Computed values

| Compound | Space group | Case | Method | Remark | Result | expt. |
|---|---|---|---|---|---|---|
| ordered ZnS$_{0.125}$Se$_{0.875}$ | No. 156 | Va$_\text{Zn}^{0}$ defect (site 1 of 8), 48-atom simulation cell | DD-RSH-CAM | doubtful: the moment doesn't fit the electron count, so bands are partly filled on this k-mesh | computed widest band gap in the vicinity of the Fermi level 2.220 eV; computed energy gap between occupied and unoccupied states 0.000 eV; net spin magnetic moment per cell 1 Bohr magnetons; highest spin magnetic moment among all atomic sites 0.317 Bohr magnetons | - |
| Ca2 Co1 O6 W1 | No. 225 | - | PET-OMat-S (machine-learned potential) | - | Hill-averaged shear modulus G$_{H}$ 64.46 GPa; VRH-averaged elastic modulus E 168.9 GPa; C11 246.7 GPa; C12 99.48 GPa; C44 58.99 GPa; largest normal-mode wavenumber at the simulation cell's Brillouin-zone center 877.2 cm⁻¹ | - |
| ordered Ta$_{0.875}$Nb$_{0.125}$C | No. 166 | - | DFT-PBEsol | - | E$_{form}$ -0.7 eV atom⁻¹ | - |
| Cu1 Sc1 Sr1 Te3 | No. 11 | Va$_\text{Sr}^{0}$ defect, 24-atom supercell, elemental reference states | DFT (r2SCAN) | - | formation energy E$_{f}$ 4.4 eV | - |
| Cu2 Mn1 Ni1 | No. 139 | - | DFT (r2SCAN) | doubtful: it includes the strain energy of another functional's geometry | E$_{form}$ -0.1 eV atom⁻¹ | - |
| L12 Ni$_{3}$Fe | - | Ta$_\text{Ni}$ defect, 1 out of 24 | PBEsol+SOC | doubtful | net spin magnetic moment per cell 34.97 Bohr magnetons | - |
| Cl2 F2 K1 Ti1 | No. 123 | Na$_\text{K}$ defect, 1 out of 4 | HISS | - | net spin magnetic moment per cell 4 Bohr magnetons; highest spin magnetic moment among all atomic sites 0.785 Bohr magnetons | - |
| C1 N1 Nb2(11$\bar{2}$0) surface | No. 187 | film 4.5 angstroms in thickness | DFT-PBEsol | - | WF 4.0 eV | - |
| Co1 Ir3 Mg4 Sn4 | No. 121 | - | DFT (r2SCAN) | - | incompressibility 92 GPa | - |
| Cd1 S2 Se3 Zn4 | No. 44 | I$_\text{S}$ defect (next to 4 Zn), 1 out of 6 | hybrid DFT (HSE06) | doubtful: it includes the strain energy of another functional's geometry | substitutional energy 2.4 eV | - |
| C2 Hf4 N3 Zr1(110) surface | No. 107 | film 6.8 angstroms in thickness | DFT (r2SCAN) | - | WF 2.6 eV | - |
| As6 Be4 N1 Sb1 Si4 | No. 1 | - | evGW@r2SCAN | - | median optical excitation energy 5.106 eV | - |
| Ag1 In2 Zr1 | No. 123 | - | DFT-PBEsol | - | computed bandgap energy 0.0 eV | - |
| Cd3 S2 Se3 Zn2(11$\bar{2}$0) surface | No. 160 | film 8.2 angstroms in thickness | DFT (r2SCAN) | - | conduction band minimum below the vacuum level 4.0 eV | - |
| Hf1 Zr2 | No. 191 | - | BLYP | doubtful: it includes the strain energy of another functional's geometry | E$_{form}$ 0.0 eV atom⁻¹ | - |
| Sc5Ge2Te2 | Cmce | Sn substituting for Ge, 1 in 8 | r2SCAN+SOC | - | average DOS within approximately ±0.4 eV of the Fermi level 0.792 states/eV per atom | - |
| Rb5Au3O2 | Pbam | (100) surface, 11.0 Å film | HISS | - | conduction band minimum below the vacuum level 1.7 eV | - |
| As1 Bi2 Zr6 | No. 157 | Hf$_\text{Zr}$ defect (11-fold site), 1 out of 18 | TM | - | average DOS within approximately ±0.4 eV of the Fermi level 0.838 states/eV per atom | - |
| Ag5 Au1(110) surface | No. 123 | film 6.1 angstroms in thickness | AM05 | - | average DOS within approximately ±0.2 eV of the Fermi level 0.302 states/eV per atom | - |
| Ca1 Cu6 O8 | No. 225 | - | r2SCAN+D4 | - | average DOS within approximately ±0.4 eV of the Fermi level 0.446 states/eV per atom | - |
| Hf1 O8 Sr1 V2 | No. 164 | neutral interstitial vanadium, 36-atom simulation cell | PBEsol+DMFT | - | largest long-lived d-shell local moment in the paramagnetic state 1.917 Bohr magnetons; largest instantaneous d-shell magnetic moment 2.122 Bohr magnetons | - |
| Ag4 Al2 Ga1 | No. 6 | - | BEEF-vdW | doubtful: it includes the strain energy of another functional's geometry | E$_{form}$ 0.0 eV atom⁻¹ | - |
| Mo5Al3 | I4/mcm | (001) surface, 6.6 Å film | DFT (r2SCAN) | - | computed bandgap energy 0.0 eV | - |
| P4 Si1 Sn1 Zn2 | No. 82 | Pb$_\text{Si}$ defect, 1 out of 5 | hybrid DFT (HSE06) | - | computed widest band gap in the vicinity of the Fermi level 1.972 eV; computed energy gap between occupied and unoccupied states 1.972 eV | - |
| Ir1 Pt1 W2(110) surface | No. 123 | film 5.8 angstroms in thickness | HSE12s | doubtful | average DOS within approximately ±0.2 eV of the Fermi level 0.688 states/eV per atom | - |
| Ru4 Sn4 Sr3 | No. 121 | Va$_\text{Sn}^{0}$ defect, 33-atom simulation cell | hybrid DFT (HSE06) | - | average DOS within approximately ±0.4 eV of the Fermi level 0.508 states/eV per atom | - |
| Ir3B2 | Fdd2 | - | DFT (r2SCAN) | - | average DOS within approximately ±0.2 eV of the Fermi level 0.528 states/eV per atom | - |
| ordered GaAs$_{0.6}$Sb$_{0.4}$(100) surface | No. 119 | film 8.3 angstroms in thickness | hybrid DFT (HSE06) | - | computed bandgap energy 1.2 eV | GaAs0.6Sb0.4 (alloy, F-43m): band gap 0.95 eV (298 K, E0 transition; flash-evaporated films and bulk samples, optical measurement) |
| Al2 Ba2 Ge2 Hg1 Zn3 | No. 5 | - | DFT (r2SCAN) | - | average volume per atom 23 Å³ per atom | - |
| FeCr2S4 | C2/m | - | DFT (LDA) | doubtful: it includes the strain energy of another functional's geometry | E$_{form}$ -0.9 eV atom⁻¹ | FeCr2S4 (Fd-3m): formation enthalpy -488 kJ/mol (at 298 K, by galvanic cell measurements) |
| MoReS2Se2 | Pm | sheet, 1 layer | TASK | - | WF 4.3 eV | - |
| C1 Cr1 Ti1(11$\bar{2}$0) surface | No. 160 | film 10.3 angstroms in thickness | hybrid DFT (HSE06) | - | WF 3.2 eV | - |